Task: estimate the PBEsol result for the Ga2SiSe (1 1 0) surface (I-42d) (10.0 Å film).
Answer: theoretical lowest direct bandgap 0.874 eV

Task: estimate the HSE06+D3(BJ) result for Zn2SbPI2 (Pm) (remark: doubtful: it includes the strain energy of another functional's geometry).
Answer: formation energy referenced to the Cmcm phases of ZnSbI and ZnPI 8.243 meV per atom

Task: estimate the HSE06 result for the KCO2H (1 0 0) surface (Cmcm) (11.7 Å film).
Answer: theoretical band gap Eg 6.3 eV

Q: What does HSE06 give for the (010) surface of PbCdOCl2 (P21/c) (12.1 Å film)?
A: The avg. NN distance rNN is 2.349 Å, the geometric slab thickness excluding atomic radii is 12.04 Å and the smallest interatomic separation is 2.210 Å.

Q: What does LAK give for a sheet of BiSbSe2Te (P21/m) (1 layer)?
A: The electron affinity χ is 4.5 eV.

Task: estimate the r2SCAN result for Ga substituting for Mo in MgMoN2 (P63/mmc) (25% Ga) (remark: doubtful: the cells may differ in a second way, such as a distortion that only some of them made, so their differences needn't come from the stated change).
Answer: unit-cell edge length a 2.924 Å, lattice constant c 10.51 Å, mean distance between the dopant and its 6 nearest neighbours 2.084 Å and ΔV/V (per-atom volumes) 0.499 %

Q: What does r2SCAN+rVV10 give for the LaMnSbO6 (11-20) surface (P312) (10.2 Å film)?
A: The electron affinity χ is 4.8 eV.

Task: estimate the PBEsol result for InGaAlP3 (Cmc21).
Answer: ΔHf -0.4 eV/atom

Task: estimate the PBEsol result for ScPt5Pd2 intermetallic (C2/m).
Answer: DOS near EF (about ±0.4 eV) 0.894 states/eV per atom

Q: What does PBEsol give for a neutral Mn vacancy (site 1 of 4) in TiTa3Mn8 (P3m1) (36-atom cell) (remark: doubtful)?
A: The net spin magnetisation per cell is 0.000 μ_B.

Task: estimate the r2SCAN+D3(BJ)+SOC result for the (001) surface of Ta5Ru6Cu (Immm) (19.7 Å film).
Answer: DOS near EF (about ±0.2 eV) 0.513 states/eV per atom

Q: What does HSEsol give for the (001) surface of CdSe (P42/mnm) (8.6 Å film)?
A: The electron affinity χ is 4.1 eV.
Measurements on CdSe (hexagonal, P63mc) find an electron affinity of 4.95 eV.

Task: estimate the HSE12 result for the (111) surface of Rb2ReI6 (Fm-3m) (6.5 Å film) (remark: not the ground state).
Answer: magnetic moment 0.3 μ_B/atom

Q: What does PBEsol+D3(BJ) give for Ga2TeSe (P3m1)?
A: The theoretical lowest direct bandgap is 0.186 eV.
In the lab, GaTe0.5Se0.5 (alloy, monoclinic, C2/m) shows a band gap of 1.8 eV (nanostructure, photoluminescence).

Q: What does PBEsol give for the barium copper silicide BaCuSi (P4/nmm)?
A: The volume per atom is 27 A^3/atom.

Task: estimate the r2SCAN result for Zn_Ag in AgCu3 intermetallic (P4/mmm) (25% Zn).
Answer: DOS near EF (about ±0.4 eV) 0.280 states/eV per atom

Task: estimate the PBEsol result for Zr_Ti in Ti2ZnSn intermetallic (I4/mmm) (1 in 18).
Answer: DOS near EF (about ±0.4 eV) 0.784 states/eV per atom

Task: estimate the LDA result for Y_La (site 2 of 2) in La3Co2Ni4 intermetallic (C2/m) (1 in 9).
Answer: DOS near EF (about ±0.4 eV) 0.956 states/eV per atom

Task: estimate the PBEsol result for the (10-10) facet of manganese cobalt germanide MnCoGe (P63/mmc) (7.0 Å film).
Answer: surface energy 2.2 J/m^2

Task: estimate the r2SCAN result for the (1 1 0) facet of SrGaBi intermetallic (Pnma) (8.4 Å film).
Answer: surface energy 0.5 J/m^2

Task: estimate the TASK result for the (110) surface of Sc2FeIn (P4/mmm) (4.5 Å film).
Answer: DOS near EF (about ±0.2 eV) 0.827 states/eV per atom

Q: What does LDA give for Cu_Si in Mn5Si3-type Zr5Si3 (1 in 12)?
A: The DOS near EF (about ±0.4 eV) is 0.620 states/eV per atom.

Q: What does SevenNet-l3i5 (machine-learned potential) give for the gadolinium monosilicide (0 1 0) surface (Pnma) (5.8 Å film)?
A: The surface energy is 1.0 J/m^2.

Q: What does PBEsol give for a slab cut parallel to the (100) plane of MnAu3 intermetallic (about 8 Å thick, with Ag for the outermost Au)?
A: The electron work function is 4.4 eV.